Simulation summary

Crystal; Symmetry; Functional; Bulk modulus [GPa]; measured
B12Cr2Nd3W; Cmmm; DFT (r2SCAN); 198; -
Ba2HfO6Sc; Fm-3m; DFT (r2SCAN); 145; -
Ag2AuGe2P6Si3; I-42m; DFT (r2SCAN); 84; -
lanthanum carbide; Immm; DFT (r2SCAN); 97; LaC2 (tetragonal CaC2-type, I4/mmm): bulk modulus = 76.3 GPa (300 K, synchrotron powder XRD in diamond anvil cell)
GeHfS4; C2/m; DFT (r2SCAN); 20; -
PbSn7O16; Cmmm; r²SCAN+rVV10; 204; -
CdMo5O32TaY9; P2; DFT-PBEsol; 120; -
LaMg5S11Sb9Se9; P1; DFT (r2SCAN); 22; -